Computed values

compound	symmetry	case	theory	remark	result	experiment
NaLiCa2H2Si2O8	P1	-	MACE-MPA-0+D3(BJ) (machine-learned potential)	-	Hill-averaged shear modulus G_H 45.59 GPa; VRH-averaged elastic modulus E 114.2 GPa; ω_max(Γ) of the simulation cell 2278 cm-1; mixing enthalpy with respect to P21 NaCaHSiO4 and P21 LiCaHSiO4 2.980 meV/atom; Poisson's ratio (Hill) 0.253; longitudinal acoustic velocity (polycrystalline average) 7.123 km s⁻¹	-
ThCu2	P6/mmm	neutral thorium-site vacancy (V_Th), Cu-rich case, periodic cell with 36 atoms	DFT-PBEsol	-	formation energy 3.20 eV	-
Ta6CN2	P-31m	substitutional fluorine on the nitrogen site (F_N), site fraction 1/6	DFT-PBEsol	doubtful: it includes the strain energy of another functional's geometry	ΔE_sub 3.01 eV	-
CsI3	Pnma	(001) surface, 10.1 Å film	DFT (LDA)	-	EA 4.22 eV	-
Cu3Sn	P63/mmc	-	DFT-PBEsol	-	V/N 13.8 Å3/atom	Cu3Sn (Cmcm): volume 14.28 Å³/atom (293 K, diffraction)
ordered AlP0.5As0.5	R3m	(11-20) slab, t_film = 3.9 Å	HSEsol	-	VBM depth below vacuum 6.35 eV	-
WPtPd	Imm2	(100) slab, t_film = 4.1 Å	rev-vdW-DF2	doubtful: it includes the strain energy of another functional's geometry	E_surf 2.73 J/m²	-
W4Se7S	R3m	sheet, 2 layers	HSE06@PBE	-	calculated energy gap 1.82 eV	-
HfTiN2	P4/mmm	Se substituting for N (next to 2 Hf and 4 Ti), 1 in 16	DFT-PBEsol	-	lattice parameter a 3.127 Å; c-axis lattice parameter 4.470 Å; average distance from the dopant site to its 6 nearest neighbors 2.463 Å; atomic volume change ΔΩ/Ω_0 4.580 %	-
ordered In0.5Ga0.5P	P3m1	(11-20) slab, t_film = 4.0 Å	HSE06@PBE	-	calculated energy gap 2.63 eV	bulk In0.5Ga0.5P (alloy, F-43m): band gap 1.9 eV (298 K, direct, random alloy (disordered Ga/In))
TlInTe5	I-4	-	DFT-PBEsol	-	ρ 6.839 g/cm^3; mean nearest-neighbor separation 2.861 Å; lattice parameter a 7.964 Å; c-axis lattice parameter 7.327 Å; average bond length from In to its 4 closest atoms 2.827 Å; average bond length from Tl to its 4 closest atoms 2.887 Å	-
GaSb	I-4m2	(100) slab, t_film = 13.6 Å	PET-OMat-S (machine-learned potential)	-	E_surf 0.25 J/m²	-
ordered AlTe0.5Se0.5	P63mc	substitutional antimony on the selenium site (Sb_Se), site fraction 1/8	rev-vdW-DF2	doubtful: the moment doesn't fit the electron count, so bands are partly filled on this k-mesh	calculated widest gap in the density of states around E_F 0.478 eV; calculated highest occupied to lowest unoccupied eigenvalue gap 0.000 eV	-
MgO	Fm-3m	(001) surface, 6.3 Å film	HSE06@PBE	-	EA 1.44 eV	MgO (Fm-3m): electron affinity 0.85 eV
LuYNi2In	Amm2	-	MACE-MPA-0 (machine-learned potential)	-	Hill-averaged shear modulus G_H 36.63 GPa; VRH-averaged elastic modulus E 95.52 GPa	-
TaNbC2	P4/mmm	(110) surface, 4.4 Å film	DFT-PBEsol	-	work function 3.44 eV	-
PdCo2Si6	P-3m1	(10-10) slab, t_film = 9.8 Å	DFT (r2SCAN)	-	mean nearest-neighbor separation 2.281 Å; separation of the film's two opposite outermost atomic planes 8.761 Å; separation of the closest pair of atoms 2.209 Å	-
NbVO5	Pmn21	-	DFT-PBE	without LO-TO splitting	top zone-centre optical mode 974 cm-1	-
SiGe15	P3m1	-	DFT-PBEsol	-	lattice parameter a 4.003 Å; c-axis lattice parameter 26.23 Å	-
WMoSe4	Pmma	sheet, 1 layer	DFT (LDA)	-	EA 4.08 eV	-
Hf5Ga3	P63/mcm	neutral hafnium-site vacancy (V_Hf) (15-fold site), periodic cell with 32 atoms	DFT-PBEsol	doubtful: the average over energy may be far from the value at the Fermi level itself, and can even change the other way	mean density of states in a window of roughly ±0.4 eV centred on E_F 0.750 states/eV per atom	-
Li2TaNbO6	R-3	(11-20) surface, 5.2 Å film	PBE0@PBE	-	calculated energy gap 6.06 eV	-
1T-PtSe2	P-3m1	(0001) biaxial strain, ε_∥ = +1.6%	DFT (LDA)	-	mean density of states in a window of roughly ±0.4 eV centred on E_F 0.272 states/eV per atom	-
Cd2Zn3S3Se2	R3m	(11-20) slab, t_film = 4.0 Å	DFT (LDA)	-	EA 3.65 eV	-